Calculated properties

| formula | symmetry | case | observed | method | remark | result |
|---|---|---|---|---|---|---|
| A15 Mo3Si | Pm-3n | (221) surface | - | r²SCAN | - | vacuum work function 4.16 eV |
| Hg3BeSe4 | No. 121 | - | - | derived from HSE06, and from the study of doping limits (r2SCAN, against HSE06's band edges) | - | energy span from the hole-doping limit to the electron-doping limit 1.26 eV |
| ordered Mg0.2Zn0.8O | No. 156 | - | Mg0.2Zn0.8O (alloy, wurtzite, P63mc): optical gap 3.75 eV (film, 300 K, nominal composition, Mg fraction 0.1725 by EDX, Tauc plot of absorption) | DD-RSH-CAM with spin-orbit coupling | - | calculated band gap Eg 4.35 eV |
| Ca3Pd6Bi5 | No. 71 | - | - | r²SCAN | - | shear modulus μ 23 GPa; Young's modulus 62 GPa |
| GeNbTe6 | No. 6 | - | - | r2SCAN+D4 | - | compression modulus 28 GPa |
| stannite-type CuZn2InS4 | - | - | - | HSE06+D3 | - | calculated smallest valence-to-conduction band separation at the same k-point 2.20 eV; bandgap calculated with spin–orbit coupling (SOC) 2.20 eV; mass density 4.55 g/cc; energy relative to competing phases 3 meV/atom |
| La2SnO5 | Pnma | ion: Cu, by: interstitial, directions: 1 | - | HSE06 (on a learned potential's structures, which DFT didn't relax again where its forces were small, with any size correction from that potential's own relaxations, and in HSE06's lattice) | - | lowest barrier to long-range interstitial Cu migration with the HSE06 hybrid functional 0.362 eV |
| AgAsS2 | R-3 | - | volume 21.44 Å³/atom (diffraction) | r²SCAN | - | volume 22.1 Å^3/atom |
| In3Se4 | No. 166 | - | - | vdW-DF3-opt2 | - | magnetization M 0.00 Bohr magnetons per atom |
| Ni13Pt2 | No. 2 | He at an interstitial site | - | r²SCAN | - | He–host binding energy for a single guest atom -1.86 eV; relaxation volume of one He interstitial 4.4 Å^3; He-induced change in net cell magnetic moment (one atom added) 0.05 Bohr magnetons |
| Ta2NbB4 | No. 71 | - | - | r²SCAN | - | magnetization M 0.00 Bohr magnetons per atom |
| Cu2CdSiO4 | No. 7 | - | - | HSE | - | calculated smallest valence-to-conduction band separation at the same k-point 1.90 eV |
| MgFe(CO3)2 | No. 148 | - | - | r2SCAN+U | - | shear modulus μ 54 GPa; Young's modulus 142 GPa |
| LiPt3 | No. 221 | - | - | r²SCAN | - | calculated band gap Eg 0.00 eV |
| ScZr2Sb | No. 131 | - | - | r²SCAN | - | shear modulus μ 40 GPa; Young's modulus 106 GPa |
| W(N3)6 | P-3 | interstitial Ru | - | r2SCAN+rVV10, against HSE06's band edges | - | defect donor level below the conduction band edge 0.55 eV; depth of the deepest CTL from the closest band edge 1.26 eV |
| Cr8HfMo7F48 | No. 148 | - | - | r2SCAN+U | - | mass density 4.32 g/cc; energy relative to competing phases 20 meV/atom; N(EF) 0.15 per eV per atom |
| ordered Cd0.125Zn0.875Se | No. 216 | - | - | HSE | - | bandgap calculated with spin–orbit coupling (SOC) 2.01 eV; mass density 5.23 g/cc; energy relative to competing phases 11 meV/atom |
| (331)-oriented YbNiSb half-Heusler surface | - | - | - | r2SCAN+rVV10 | - | E_surf 1.44 J m⁻² |
| Cu2CdSnTe2Se2 | C2 | - | - | r2SCAN+rVV10 | - | shear modulus μ 21 GPa; Young's modulus 56 GPa |
| MgCd3Se4 | I-42m | - | - | r2SCAN+rVV10 | - | volume 27.8 Å^3/atom |
| (101)-oriented ZrIn surface | No. 123 | - | - | r²SCAN | on (101), O next to Zr, H to In and Zr | r2SCAN E_act for H2O_ads dissociation 0.40 eV; r2SCAN energy of H2O fragments coadsorbed on neighboring sites -1.83 eV; DFT-r2SCAN transition-state energy for bond cleavage in H2O -0.404 eV |
| C15 YIr2 | Fd-3m | (211) surface | - | r²SCAN | - | E_surf 2.18 J m⁻² |
| AgCuHgSnSe4 | No. 82 | Co at an interstitial site | - | the study of a defect (r2SCAN, against HSE06's band edges) | - | E_form (mid-gap Fermi level, growth conditions favoring the defect) 0.65 eV; interstitial formation energy at mid-gap (elemental reference) 0.38 eV |
| Li4Pd2Sn | No. 1 | - | - | r2SCAN+rVV10 | - | formation energy -0.43 eV per atom |
| (20-1)-oriented Ta11MoSi24 surface | No. 5 | - | - | r²SCAN | - | E_surf 2.25 J m⁻² |
| antimony phosphate | No. 11 | - | - | r2SCAN+rVV10 | - | magnetization M 0.00 Bohr magnetons per atom |
| Sr8Zr7WO24 | P-1 | - | - | r2SCAN0 | - | magnetization M 0.00 Bohr magnetons per atom |
| CsCd(NO3)Cl2 | No. 194 | - | - | r2SCAN+rVV10, averaged at 300 K | - | average hole effective mass 26.48 m0 |
| Sr4Zr3TiO12 | P-1 | - | - | HSE | - | formation energy -3.37 eV per atom |
| Cs16TlAg7Nd8Br48 | No. 225 | - | - | HSEsol | - | formation energy -1.75 eV per atom |
| CaBi4O9 | Cmc21 | (310) surface | - | r²SCAN | may be polar | E_surf 0.81 J m⁻² |